Task: estimate the DFT (PBEsol) result for cubic ZnCa$_{3}$S$_{4}$ in Pm$\bar{3}$m.
Answer: bulk elastic modulus 65 GPa

Q: What does DFT (PBEsol) give for orthorhombic TaHfSi in Pnma (with the lattice vectors of HfMoSi)?
A: The nearest-neighbor distance averaged over all atoms is 2.576 Å and the mean distance between the tantalum site and the 6 closest atoms is 2.618 Å.

Task: estimate the AM05 result for cubic cesium lithium chromate in F$\bar{4}$3m.
Answer: m$_{e}$* 3.11 m₀

Q: What does LAK give for 3C-silicon carbide in F$\bar{4}$3m (P = 10 GPa)?
A: The mean atomic volume is 10.0 Å³/atom.
Experiment gives SiC (F-43m) at ambient pressure a volume of 10.35 Å³/atom (diffraction).